Simulation summary

According to r²SCAN+rVV10, La<sub>3</sub>Sb<sub>2</sub>S (P-3m1) has an average volume per atom of 31.4 A^3/atom.
At the r2SCAN meta-GGA level, SnVO<sub>4</sub> (I4<sub>1</sub>md) shows a shear modulus of 96 GPa and an elastic modulus of 250 GPa.
Experiment gives MgTi2O2(PO4)2 (P21/c) a band gap of 3.37 eV (powder, diffuse reflectance). At the HSE06 hybrid DFT level, MgTi<sub>2</sub>O<sub>2</sub>(PO<sub>4</sub>)<sub>2</sub> (P2<sub>1</sub>/c) shows a computed bandgap energy of 5.07 eV.
When Co2B (I4/mcm) is measured, the density is 8.05 g/cm³ (tetragonal). According to r2SCAN meta-GGA, Co<sub>2</sub>B (I4/mcm) has a crystallographic density D<sub>x</sub> of 8.29 g/cm³, an energy relative to competing phases of 9 meV atom⁻¹, a crystal binding energy relative to isolated atoms of 5.40 eV per atom and a DOS(E<sub>F</sub>) of 0.41 per eV per atom.
At the r2SCAN meta-GGA level, anti-Ruddlesden–Popper Ca<sub>4</sub>As<sub>2</sub>O shows an average volume per atom of 22.6 A^3/atom.
At the r²SCAN+rVV10 level, the (111) surface of ZrTi2Ge (P42/n) shows a work function of 3.68 eV.
According to HSE06, as a correction to r²SCAN+rVV10, the (010) surface of CdSnSbAs (Cc) (atoms: as cut) has an IP (HSE06) of 4.92 eV and an EA (HSE06) of 4.55 eV.
At the r2SCAN meta-GGA level, the (12-1) face of YSc<sub>7</sub>In<sub>8</sub>Se<sub>16</sub> (C2/m) shows a surface energy γ of 0.36 J m⁻².
At the r2SCAN meta-GGA level, the (111) face of Mg<sub>2</sub>Ge<sub>3</sub>O<sub>8</sub> (C2/m) shows a surface energy γ of 1.03 J m⁻².
At the r2SCAN meta-GGA level, the (101) face of Zr<sub>3</sub>As (P4<sub>2</sub>/n) shows a work function of 3.54 eV.
In experiments on ScAl3 (Pm-3m), the density is 3.032 g/cm³ (X-ray density). At the r2SCAN meta-GGA level, L12 ScAl<sub>3</sub> shows a crystallographic density D<sub>x</sub> of 3.06 g/cm³, an energy relative to competing phases of -83 meV atom⁻¹, a crystal binding energy relative to isolated atoms of 4.18 eV per atom and a DOS(E<sub>F</sub>) of 0.30 per eV per atom.
At the r2SCAN meta-GGA level, Y2AuGe (Amm2) shows an average volume per atom of 23.8 A^3/atom.
At the r2SCAN meta-GGA level, the (01-1) face of Ti<sub>2</sub>Ta<sub>3</sub>W (P-1) shows a molecular H<sub>2</sub>O adsorption energy (DFT, r2SCAN) of -0.86 eV.
According to r2SCAN meta-GGA, the (103) surface of Mg2Pt2Ga (Immm) has a surface energy γ of 1.21 J m⁻².
According to r2SCAN meta-GGA, HfTi<sub>2</sub>N<sub>3</sub> (Immm) has a crystallographic density D<sub>x</sub> of 8.49 g/cm³, an energy relative to competing phases of 26 meV atom⁻¹ and a DOS(E<sub>F</sub>) of 0.40 per eV per atom.
According to G0W0 from r²SCAN (with r²SCAN's spin-orbit coupling added), Pb<sub>2</sub>SeS (R-3m) has a computed G0W0+SOC direct band gap of 0.32 eV and a smallest vertical gap minus band gap by single-shot GW including spin-orbit effects of 0.00 eV.
At the r²SCAN+rVV10 level, TlNiS (P2<sub>1</sub>/c) shows an elongation of the Wulff shape of 1.1, a flatness of the equilibrium crystal shape of 1.95, a Wulff area ratio A<sub>hkl</sub>/A<sub>total</sub> for the dominant form of 40 %, a Wulff-averaged surface energy of 0.488 J m⁻², a formation energy E<sub>f</sub> of 5 nm NPs of -0.261 eV per atom and an equilibrium crystal shape (ECS) sphericity Ψ of 0.85.
At the r2SCAN meta-GGA level, stannite-type Cu<sub>2</sub>HgGeTe<sub>4</sub> shows a shear modulus of 23 GPa and an elastic modulus of 59 GPa.
Measurements on Nb2O5 (phase not stated) find a density of 4.46 g/cm³ and a cohesive energy of 6.79 eV per atom. According to r2SCAN meta-GGA, Nb<sub>2</sub>O<sub>5</sub> (C2) has a crystallographic density D<sub>x</sub> of 5.55 g/cm³, an energy relative to competing phases of 354 meV atom⁻¹ and a crystal binding energy relative to isolated atoms of 6.40 eV per atom.
At the r2SCAN meta-GGA level, Pt<sub>7</sub>Ge (Fm-3m) shows a shear modulus of 46 GPa and an elastic modulus of 130 GPa.
According to r2SCAN meta-GGA, DyPt2Ge2 (I4/mmm) has an average volume per atom of 18.5 A^3/atom.
At the r2SCAN meta-GGA level, the (301) face of Ru<sub>2</sub>O<sub>5</sub> (C2/c) shows a surface energy γ of 1.14 J m⁻².
According to r2SCAN meta-GGA, Al<sub>2</sub>IrO<sub>6</sub> (P4<sub>2</sub>/mnm) (remark: the crystal is unstable) has a ΔE for O<sub>2</sub> release of -1.44 eV per molecule.
According to r²SCAN+rVV10, the (110) face of α-NaVO<sub>3</sub> (C2/c) (differently terminated) has a surface energy γ of 0.52 J m⁻².